Simulation summary

## CaRhO₆Br (#149), biaxial ε∥ = +1.2%, (0001) plane
M11-L results
calculated energy band gap: 1.65 eV

## Zn₂TeSe (#115)
LAK results
calculated energy band gap: 1.69 eV
measured: ZnSe0.5Te0.5 (alloy, F-43m): band gap = 2.12 eV

## HfZr3Se8 (P-4m2)
r2SCAN meta-GGA results
calculated energy band gap: 0.72 eV

## VNiAs (#62), under uniaxial strain of +2% in the [100] direction
PBEsol+DMFT results
calculated energy band gap: 0.00 eV

## VW (#166)
GGA-PBEsol results
calculated energy band gap: 0.00 eV

## ZnGaAlS4 (I-4)
HSE06@PBE results
calculated energy band gap: 4.00 eV

## Rh₅Pt₄ (#139), under uniaxial strain of +1.5% in the [110] direction
r2SCAN meta-GGA results
calculated energy band gap: 0.00 eV

## MnPb₃O₈ (#166)
HSE06 hybrid DFT results
calculated energy band gap: 1.09 eV

## Ta₄VFe₃ (#139)
GGA-PBEsol results
calculated energy band gap: 0.00 eV

## HfPt₄Se₇Te₃ (#156)
HSE06 hybrid DFT results
calculated energy band gap: 0.00 eV

## CSe₂ (#136), P = 3 GPa, initial space group P42/mnm
HSE06+D3 results
calculated energy band gap: 2.20 eV

## Hf2NbGa2 (P4/mbm)
SCAN+rVV10 results
calculated energy band gap: 0.00 eV

## TiW₂Mo₄Al (#166), R3̄m-ordered, unlike-pair fraction 50%
optB88-vdW results
calculated energy band gap: 0.00 eV

## TaAg8 (I4/mmm), +1.6% biaxial strain in the (001) plane
HSE06 hybrid DFT results
calculated energy band gap: 0.00 eV

## Mn₅CoNi (#160), ε_biax = +2% in the (0001) plane, all other strains zero
r2SCAN meta-GGA results
calculated energy band gap: 0.00 eV

## Pt5Ni2 (I4/mmm), +1% uniaxial strain along [110]
HISS results
calculated energy band gap: 0.00 eV

## ZnInGaSe₃Te (#1), P1-ordered, unlike-pair fraction 100%
r2SCAN meta-GGA results
calculated energy band gap: 1.52 eV

## CuO₂F (#20), biaxial ε∥ = -2%, (001) plane
HSE06+D3(BJ) results
remark: doubtful
calculated energy band gap: 0.32 eV

## Cr₃Co (#223), +1.6% axial strain along [001] at fixed cross-section
DFT-LDA results
calculated energy band gap: 0.00 eV

## Cu4Sb4Se3STe4 (Pm), -1% biaxial strain in the (001) plane
r2SCAN meta-GGA results
calculated energy band gap: 0.55 eV

## Cd₆S₂SeTe₃ (#156), ε_biax = -2.4% in the (101̄0) plane, all other strains zero
HSE06 hybrid DFT results
calculated energy band gap: 0.90 eV

## ZrHfSe₂Te₂ (#10)
HSE06 hybrid DFT results
calculated energy band gap: 0.00 eV

## Ga₅Al₃Te₃Se₅ (#156), under +2.4% shear between [112̄0] and [11̄00]
r²SCAN+D3(BJ) results
calculated energy band gap: 0.65 eV

## thiourea (CH4N2S) (Pnma)
mBJ results
calculated energy band gap: 4.75 eV

## Sc₅PdZn₄ (#123)
GGA-PBEsol results
calculated energy band gap: 0.00 eV

## CdS (#160), at p = 3 GPa
HSE06 hybrid DFT results
calculated energy band gap: 2.27 eV
measured: CdS (P63mc) at ambient pressure: band gap = 2.42 eV

## In₃GaAs₃Sb (#123)
DFT-LDA results
calculated energy band gap: 0.00 eV

## Mg₂ZnHgSe₄ (#8), under uniaxial strain of -1% in the [100] direction
DD-PBE0 results
calculated energy band gap: 1.98 eV

## BaSrIrMg (R3m), -1.2% biaxial strain in the (0001) plane
GGA-PBEsol results
calculated energy band gap: 0.00 eV

## Cd₄HgZnS₆ (#156)
HSE06 hybrid DFT results
calculated energy band gap: 1.75 eV

## NbW₃Se₅Te₃ (#156)
r²SCAN+rVV10 results
calculated energy band gap: 0.00 eV

## Mg4SSe2Te (C222), +0.8% uniaxial strain along [001]
HSE06 hybrid DFT results
calculated energy band gap: 3.20 eV